Calculated properties

Pb2HfTiO6 (#160) by PBEsol+U => volume 13 Å³/atom
Fe2CoSi (#123) by PBE => volume 11 Å³/atom
CuPt-ordered In2PAs (R3m), -0.5% uniaxial strain along [0001] by LDA => volume 26 Å³/atom
BaZrSi2O7 (Imma) by PBEsol => volume 11 Å³/atom
silica (#198) by revPBE => volume 16 Å³/atom; vs lab value: volume = 15.29 Å³/atom (diffraction)
orthorhombic lanthanum scandate (#62), -1.5% uniaxial strain along [001] by PBEsol => volume 13 Å³/atom; vs lab value: unstrained LaScO3 (Pnma): volume = 13.31 Å³/atom (diffraction)
CoFeN2 (#115), +1.6% biaxial strain in the (001) plane by PBEsol => volume 9 Å³/atom
tungsten trioxide (#129) by r²SCAN => volume 14 Å³/atom; vs lab value: volume = 13.83 Å³/atom (diffraction)
Ti4AlCN4 (#160) by PET-OMat-S (machine-learned potential) => volume 10 Å³/atom
CuHgO2 (#156) by LDA => volume 13 Å³/atom
Ba3ZrHf2O9 (#164) by MACE-MPA-0 (machine-learned potential) => volume 15 Å³/atom
TaNbVN3 (P-6) by PBE => volume 11 Å³/atom